{"compound": "KSrP", "space_group": "Pnma", "method": "r2SCAN+rVV10", "mean atomic volume [A^3/atom]": 31.3}
{"compound": "Lu2CdSe4", "space_group": "Fd-3m", "method": "r2SCAN+rVV10", "mean atomic volume [A^3/atom]": 27.2}
{"compound": "Tb3Al6C6H2", "space_group": "No. 166", "method": "r2SCAN", "mean atomic volume [A^3/atom]": 12.4}
{"compound": "Cu4Ge4Tm3", "space_group": "No. 71", "measured": "volume 17.05 Å³/atom (diffraction)", "method": "r2SCAN", "mean atomic volume [A^3/atom]": 16.9}
{"compound": "LaScSi", "space_group": "No. 139", "method": "r2SCAN", "mean atomic volume [A^3/atom]": 25.7}
{"compound": "RhSb2", "space_group": "No. 14", "measured": "volume 21.58 Å³/atom (diffraction)", "method": "PBEsol", "mean atomic volume [A^3/atom]": 21.7}
{"compound": "YNiSi", "space_group": "P4/nmm", "method": "r2SCAN", "mean atomic volume [A^3/atom]": 17.7}
{"compound": "Pd3Sr", "space_group": "No. 221", "method": "PBE", "mean atomic volume [A^3/atom]": 19.1}
{"compound": "CeO4Th", "space_group": "No. 123", "method": "r2SCAN+rVV10", "mean atomic volume [A^3/atom]": 13.9}
{"compound": "CuGa3Sr2Y2", "space_group": "No. 25", "method": "r2SCAN", "mean atomic volume [A^3/atom]": 26.9}
{"compound": "NbI2", "space_group": "F-43m", "method": "r2SCAN", "mean atomic volume [A^3/atom]": 30.1}
{"compound": "Ba4Sb3SiZn2", "space_group": "No. 8", "method": "PBEsol", "mean atomic volume [A^3/atom]": 33.4}
{"compound": "CaCl6Cs2Mg", "space_group": "No. 164", "method": "r2SCAN+rVV10", "mean atomic volume [A^3/atom]": 29.7}
{"compound": "Ag2Ba3LiPd6", "space_group": "No. 166", "system": "without spin polarization", "method": "r2SCAN", "mean atomic volume [A^3/atom]": 21.0}
{"compound": "Rh6Ge4Bi", "space_group": "P-6m2", "method": "PBE", "mean atomic volume [A^3/atom]": 15.9}
{"compound": "Mo2Y", "space_group": "No. 227", "method": "PBE", "mean atomic volume [A^3/atom]": 19.9}
{"compound": "CsHf3ZrN5", "space_group": "R3m", "method": "r2SCAN+rVV10", "mean atomic volume [A^3/atom]": 13.7}
{"compound": "LiMoO6V", "space_group": "No. 8", "method": "r2SCAN+U", "mean atomic volume [A^3/atom]": 11.6}
{"compound": "NaLa8H8S6", "space_group": "R3m", "method": "r2SCAN", "mean atomic volume [A^3/atom]": 19.6}
{"compound": "Bi2CsSb3Ti3", "space_group": "No. 194", "method": "r2SCAN+rVV10", "mean atomic volume [A^3/atom]": 29.2}
{"compound": "Na3ScF6", "space_group": "R3", "measured": "Na3ScF6 (P21/c): volume 13.20 Å³/atom (diffraction)", "method": "r2SCAN", "mean atomic volume [A^3/atom]": 13.4}
{"compound": "B2Rh3Tm", "space_group": "No. 191", "method": "r2SCAN", "mean atomic volume [A^3/atom]": 12.9}
{"compound": "BrClTe2Zr2", "space_group": "No. 31", "method": "r2SCAN+rVV10", "mean atomic volume [A^3/atom]": 27.4}
{"compound": "La2PbRh2", "space_group": "No. 127", "method": "r2SCAN", "mean atomic volume [A^3/atom]": 23.7}